Simulation summary

At the r2SCAN meta-GGA level, the (010) surface of MgZn3O4 in Cm (8.1 Å film) shows an ionization energy of 5.96 eV.

In the lab, Fe (δ, Im-3m) shows a mean surface energy of 2.22 J/m² (high temperature, near melting point). According to DFT (PBEsol), an α-elemental iron(111) slab (4.1 Å film) (remark: doubtful: it includes the strain energy of another functional's geometry) has an E_surf of 2.99 J/m^2.

According to DFT (PBEsol), a neutral H interstitial in Al6N5P in P3m1 (36-atom cell) (remark: doubtful) has a density of states within about 0.4 eV of the Fermi energy of 0.089 states/eV per atom.

According to PW91, TiTa3O8 in P2/m, no. 10 (remark: doubtful: it includes the strain energy of another functional's geometry) has a ΔE_f of -2.75 eV/atom.

At the DFT (PBE) level, a marcasite-type nickel diantimonide(010) slab (15.9 Å film) shows a work function φ of 4.43 eV.

At the r2SCAN meta-GGA level, BaSrHfSnO6 in P2/m, no. 10 (remark: doubtful) shows a directionally averaged hole effective mass (harmonic mean) of 1.176 mₑ.

In experiments on KCl (Fm-3m), the ionisation energy is 8.6 eV (slow-electron absorption). According to HSE06@PBE, a rocksalt muriate of potash(110) slab in Fm-3m, no. 225 (8.8 Å film) has an ionization energy of 6.83 eV.

According to DFT (PBEsol), Nb substituting for Ti in LiLaTi2O6 in Pmm2 (1 in 8) has a calculated maximum bandgap in the neighbourhood of the Fermi energy of 1.964 eV and a calculated energy of the lowest unoccupied state relative to the highest occupied state of 0.000 eV.

At the MACE-MPA-0 (machine-learned potential) level, a CaFe2P2(100) slab in I4/mmm, no. 139 (3.8 Å film) shows an E_surf of 1.86 J/m^2.

At the revPBE+D3(BJ) level, the (100) surface of orthorhombic ZnGeN2 in Pna21 (13.6 Å film) shows an ionization energy of 5.34 eV.

At the DFT (PBEsol) level, a V2N3(10-10) slab in P-3m1, no. 164 (9.6 Å film) shows an E_surf of 2.36 J/m^2.

At the DFT (PBE) level, Li4In3GaSe8 in R3m shows an energy relative to the composition-weighted average of LiInSe2 and LiGaSe2 in their R3m forms of 0.533 meV atom⁻¹.

According to DFT (PBEsol), a TaW(010) slab in Cmm2, no. 35 (9.2 Å film) has an E_surf of 3.01 J/m^2.

At the r2SCAN meta-GGA level, a pyrite-type platinum diantimonide(111) slab (7.5 Å film) (remark: doubtful: it includes the strain energy of another functional's geometry) shows an E_surf of 1.30 J/m^2.

At the DFT (PBEsol) level, a FeNiB2(010) slab in Pmn21, no. 31 (5.1 Å film) (remark: doubtful) shows a density of states within about 0.2 eV of the Fermi energy of 0.799 states/eV per atom.

According to DFT-LDA, an ultrathin sheet of ordered SbCl1.5I1.5 in P31m, no. 157 (2 layers) has a calculated E_g^dir of 1.801 eV.

At the r2SCAN meta-GGA level, a MgNi2Ga(110) slab in Fm-3m, no. 225 (4.1 Å film) shows an E_surf of 1.19 J/m^2.

According to PET-OMat-S (machine-learned potential), a PtNiGeSi(010) slab in P21/m, no. 11 (5.3 Å film) has an E_surf of 1.31 J/m^2.

At the r2SCAN meta-GGA level, Mo4SOSe3Te3 in Pm, no. 6 (remark: doubtful: it includes the strain energy of another functional's geometry) shows an energy relative to the composition-weighted average of Mo4S2Se3Te3 and Mo4O2Se3Te3 in their Pm forms of 1.510 meV atom⁻¹.

According to DFT (PBEsol), a ThCr2Si2-type ScCo2Si2(100) slab (3.7 Å film) has a work function φ of 4.52 eV.

According to DFT (PBEsol), the (110) surface of β-Hg in I4/mmm (13.4 Å film) has a density of states within about 0.2 eV of the Fermi energy of 0.233 states/eV per atom.

At the optB88-vdW level, a CsCl-type PtAl(110) slab (15.3 Å film) (remark: doubtful: it includes the strain energy of another functional's geometry) shows an E_surf of 1.09 J/m^2.

According to DFT (PBEsol), neutral Sb on the Bi site in kyawthuite (bismuth antimonate) (36-atom cell) has a calculated maximum bandgap in the neighbourhood of the Fermi energy of 2.492 eV and a calculated energy of the lowest unoccupied state relative to the highest occupied state of 2.492 eV.

At the DFT (PBEsol) level, Co incorporated on the Cr sublattice in CrTiN2 in P4/mmm, no. 123 (1 in 8) shows an a-axis length of 2.942 Å, a cell length c of 4.134 Å, an average bond length at the dopant site (6 nearest neighbors) of 2.116 Å and a relative change in volume per atom of 0.101 %.

According to LAK, GeSi2N4 in Pm, no. 6 has a calculated maximum bandgap in the neighbourhood of the Fermi energy of 4.691 eV and a calculated energy of the lowest unoccupied state relative to the highest occupied state of 4.691 eV.

According to revPBE, L12 CuPt3 in Pm-3m, no. 221 has a density of states within about 0.4 eV of the Fermi energy of 0.890 states/eV per atom, a Hill shear modulus of 59.16 GPa, a Hill-averaged Young's modulus of 161.8 GPa, a mixing energy relative to Cu and Pt in the Fm-3m structure of -112.1 meV atom⁻¹, a polycrystalline Poisson's ratio ν (Hill average) of 0.367 and an isotropic aggregate V_P of 3.965 km/s.

At the EAM (force field) level, a Zr2Ag(001) slab in I4/mmm, no. 139 (6.0 Å film) shows an E_surf of 1.95 J/m^2.

At the r2SCAN meta-GGA level, Nb3AlCN3 in Pmm2, no. 25 shows an a-axis length of 3.049 Å, a b of 4.359 Å and a cell length c of 6.253 Å.

According to DFT-LDA, the (001) surface of Ru2Al3 in I4/mmm (21.5 Å film) has a calculated band gap E_g of 0.00 eV.

According to r2SCAN+D3(BJ), an ultrathin sheet of CdGeBr6 in R3, no. 146 (1 layer) has an E_vac − E_CBM of 5.38 eV.

According to PBE+SOC, CsTlSnF6 in P3m1, no. 156 (remark: doubtful: it includes the strain energy of another functional's geometry) has an energy relative to the composition-weighted average of Tl2SnF6 and Cs2SnF6 in their P-3m1 forms of 7.872 meV atom⁻¹.

At the r2SCAN meta-GGA level, NaLaZr2O6 in Cmmm, no. 65 shows a ΔE_f of -3.42 eV/atom.